Compound  Space group  System  experimental value  Method  Remark  Result
zinc blende ZnTe  -  (001) in-plane biaxial strain of +1%  unstrained ZnTe (F-43m): volume 28.08 Å³/atom (diffraction)  SevenNet-0 (machine-learned potential)  -  mean atomic volume 30 Å³/atom
BaCoSO  Cmcm, orthorhombic  -  ordered moment 2.75 μB (orthorhombic, BaZnSO type, for Co, neutron powder diffraction)  WC  -  electronic DOS in a window of about ±0.2 eV centered on the Fermi energy 0.556 states/eV per atom; electron spin polarization in an energy window around E_F -83.40 %; largest atomic spin magnetic moment 2.377 Bohr magnetons
GaBO2S  Ima2, orthorhombic  shear strain of +1.2% between the [010] and [001] directions  -  HSE06@PBE  -  calculated E_g 2.7 eV
CsCl-type LiAu  Pm-3m, cubic  shear strain of +4.5% between the [001] and [110] directions  -  AM05  -  electronic DOS in a window of about ±0.2 eV centered on the Fermi energy 0.253 states/eV per atom; strain-induced change in total energy 4.822 meV/atom; tangential stress 2.235 GPa
ScLuBiAlO6  R3, rhombohedral  -  -  r2SCAN  -  B_0 164 GPa
NbSi4C5  I-4m2, tetragonal  uniaxial [001] strain of +1%, laterally clamped  -  GFN1-xTB (tight binding)  -  electronic DOS in a window of about ±0.2 eV centered on the Fermi energy 0.450 states/eV per atom; strain-induced change in total energy 0.938 meV/atom; axial stress under uniaxial loading (tensile positive) 2.717 GPa
MgY2Te4  P-6m2, hexagonal  (0001) in-plane biaxial strain of +1%  -  MACE-MPA-0 (machine-learned potential)  -  lowest zone-center optical phonon frequency (negative if imaginary) 36.23 cm^-1
In  I41/amd  -  -  PBE  -  electronic DOS in a window of about ±0.2 eV centered on the Fermi energy 0.569 states/eV per atom; mean carrier speed at the Fermi energy 12.40 10⁵ m/s
WZ InAs  -  -  InAs (F-43m): formation enthalpy -58.6 kJ/mol (298 K)  MACE-MPA-0 (machine-learned potential)  -  heat of formation -0.3 eV per atom
Ga2AlSbAs2  Cm, monoclinic  (001) in-plane biaxial strain of -1%  -  r2SCAN  -  maximum distance from Al to its first-shell neighbors 2.659 angstrom; out-of-plane strain normal to (001) 0.730 %
NiFePBr  -  sheet, +1.6% uniaxial strain in its plane, at right angles to a shortest lattice vector  -  PET-OMat-S (machine-learned potential)  -  strain-induced change in total energy 1.019 meV/atom; uniaxial stress (tension positive) 0.651 N/m
HfGeO4  P-4m2  -  -  PBE  doubtful: the cell is unstable against strain in DFT  single-crystal elastic constant C11 238.9 GPa; single-crystal elastic constant C12 259.6 GPa; single-crystal elastic constant C13 72.78 GPa; single-crystal elastic constant C33 179.0 GPa; single-crystal elastic constant C44 -665.4 GPa